Computed values

CsVS2 (Immm)
functional: r2SCAN+rVV10
magnetization M: 0.00 Bohr magnetons per atom

TaNiB (Pnma)
functional: r2SCAN meta-GGA
magnetization M: 0.00 Bohr magnetons per atom

Li2PdCl4 (C2/m)
functional: r2SCAN+rVV10
mass density: 3.19 g/cm3
energy relative to competing phases: 35 meV/atom
cohesive energy per atom: 3.33 eV/atom

calcium chromate (I41/amd)
functional: r2SCANh
magnetization M: 0.00 Bohr magnetons per atom

Ba2HgWO6 (I4/m)
functional: HSEsol
mean atomic volume: 14.5 A^3/atom

CoAsTe (P213)
functional: HSE06 hybrid DFT
calculated band gap: 1.04 eV

Na3MgHP2O8 (P-1)
functional: HSE06 hybrid DFT
mean atomic volume: 10.9 A^3/atom
experiment: volume 10.91 Å³/atom (293 K, diffraction)

vanadium(II) fluoride (P312)
functional: r2SCAN+rVV10
calculated minimum direct energy gap: 2.38 eV

Ca9Ni (P-3m1)
functional: DFT (PBE)
mass density: 1.80 g/cm3
energy relative to competing phases: 49 meV/atom
cohesive energy per atom: 2.18 eV/atom
density of states at the Fermi energy: 1.19 per eV per atom

KScTe2 (R-3m)
functional: DFT (PBE)
magnetization M: 0.00 Bohr magnetons per atom

Y3Mn3Ga2Si (P-62m)
functional: r2SCAN meta-GGA
magnetization M: 0.40 Bohr magnetons per atom

TiTcS2Br2 (Imm2)
functional: r2SCAN+rVV10
magnetization M: 0.00 Bohr magnetons per atom

Ba2CaF6 (P-62m)
functional: r2SCAN meta-GGA
mean atomic volume: 15.6 A^3/atom

TlPrHg2Te4 (P-3m1)
functional: r2SCAN+rVV10
B0: 37 GPa

Ba2TiReO6 (P4/mmm)
functional: r2SCANh
mean atomic volume: 12.9 A^3/atom

RbGaS3 (P21/c)
functional: r2SCAN meta-GGA
mean atomic volume: 28.3 A^3/atom